Simulation summary

* 3C-silicon carbide: LDA energy difference ΔE with respect to the P63/mmc phase -676.9 meV/atom
* In3AlO6 (space group R32), R3 ordered phase, 38% dissimilar pairs: PBEsol density ρ 6.666 g/cc, average nearest-neighbour interatomic distance 2.013 Å, lattice parameter a 5.338 Å, lattice constant c 28.31 Å
* wurtzite cadmium selenide, ε_[0001] = -0.5%, uniaxial: Stillinger-Weber (force field) lowest zone-center optical phonon frequency (negative if imaginary) 73.99 1/cm
* RbF (space group Pm-3m): GW (G0W0 from PBE) calculated direct gap E_g,dir 9.181 eV; vs lab value: RbF (Fm-3m): band gap = 10.3 eV
* calcium titanate (space group Pm-3m), lattice fixed to that of CaSnO3: PBEsol m_e* 0.60 m_e
* Sr2MnPt2O7 (space group P-421m): PBE+U V/N 16 Å³/atom
* HfNb3N4 (space group P-6m2), (10-10)-plane biaxial strain: -0.75%: PBEsol lattice constant c 10.91 Å, density ρ 10.13 g/cc, average nearest-neighbour interatomic distance 2.184 Å, shortest Hf–neighbor distance in the first coordination shell 2.221 Å, longest center-to-vertex distance in the Hf coordination polyhedron 2.227 Å, out-of-plane strain normal to (10-10) 0.440 %
* lead iodide, 2D form: PBEsol (remark: without LO-TO splitting) top zone-centre optical mode 123 1/cm
* GaIn2AsSb2 (space group Imm2): PBEsol formation energy -0.1 eV/atom
* ZrAgGe (space group I4/mmm), under uniaxial strain of +1% in the [110] direction, other dimensions fixed: PBEsol calculated E_gap 0.0 eV
* Cu2SiO4 (space group I41/amd): PBEsol (remark: doubtful) mean density of states in a window of roughly ±0.4 eV centred on E_F 0.274 states/eV per atom
* PdRu3Si4 (space group Amm2): PBEsol formation energy -0.5 eV/atom
* SnSiNSb (space group P3m1): LDA mean density of states in a window of roughly ±0.2 eV centred on E_F 0.131 states/eV per atom
* HfNiSi2 (space group Pmma): optB88-vdW mean density of states in a window of roughly ±0.2 eV centred on E_F 0.429 states/eV per atom
* rutile FeF2 (space group P42/mnm): PBE (remark: without LO-TO splitting) top zone-centre optical mode 460 1/cm; vs lab value: highest zone-centre phonon = 496 cm⁻¹ (polarized Raman scattering at room temperature)
* CdPtH6 (space group R-3), at 6 GPa: PET-OMAD-S (machine-learned potential) V/N 8 Å³/atom
* Al4Hf3C6 (space group R-3m), (0001)-plane biaxial strain: -0.75%: PET-OMat-S (machine-learned potential) strain energy 2.018 meV/atom, mean in-plane stress σ_∥ (positive = tensile) -3.639 GPa
* face-centered cubic titanium: TPSS elastic constant C44 63.28 GPa
* indium oxide (space group R3m): PW91 calculated direct gap E_g,dir 0.990 eV; vs lab value: In2O3 (Ia-3): optical gap = 3.75 eV (undoped)
* FePtNi3 (space group I4mm): PBEsol calculated E_gap 0.0 eV
* SnPtSe4, sheet, on the lattice of SnPtS4: rSCAN CBM depth below vacuum 4.7 eV
* Pt5RuGe2Si (space group Pm), (100)-plane biaxial strain: -2%: PBEsol mean density of states in a window of roughly ±0.2 eV centred on E_F 0.570 states/eV per atom
* Na4SrSe2F2 (space group P4/mmm): PBE+D3(BJ) (remark: doubtful) hole effective mass (harmonic mean over directions) 1.370 m_e
* CoNiCu (space group Imm2): PBE magnetic moment per atom 0.8 μB per atom
* HfZr2TiS8 (space group P-42m): WC V/N 20 Å³/atom
* ilmenite-type magnesium titanate: r2SCAN density ρ 3.903 g/cc, average nearest-neighbour interatomic distance 1.906 Å, lattice parameter a 5.054 Å, lattice constant c 13.87 Å, minimum nearest-neighbour distance for Ti 1.871 Å; vs lab value: density = 3.91 g/cm³ (hexagonal), a = 5.086 Å (geikielite)
* InBAsSb (space group R3m): PET-OMat-S (machine-learned potential) lowest zone-center optical phonon frequency (negative if imaginary) 24.52 1/cm
* CaSrSn2O6 (space group P4/mmm): PBEsol (remark: doubtful) hole effective mass (harmonic mean over directions) 0.990 m_e
* Ba3NBi (space group Pm-3m): PET-OMAD-S (machine-learned potential) lowest zone-center optical phonon frequency (negative if imaginary) -110.6 1/cm
* MgIr2O4 (space group Fd-3m), (001)-plane biaxial strain: +2%: PBEsol density ρ 9.576 g/cc, average nearest-neighbour interatomic distance 2.064 Å, shortest O–neighbor distance in the first coordination shell 2.060 Å, longest center-to-vertex distance in the O coordination polyhedron 2.080 Å, out-of-plane strain normal to (001) -2.915 %
* NiClBr, 2D form: r2SCAN magnetic moment per atom 0.7 μB per atom
* ScInAl2N4 (space group P3m1): GW (G0W0 from PBE) calculated direct gap E_g,dir 2.536 eV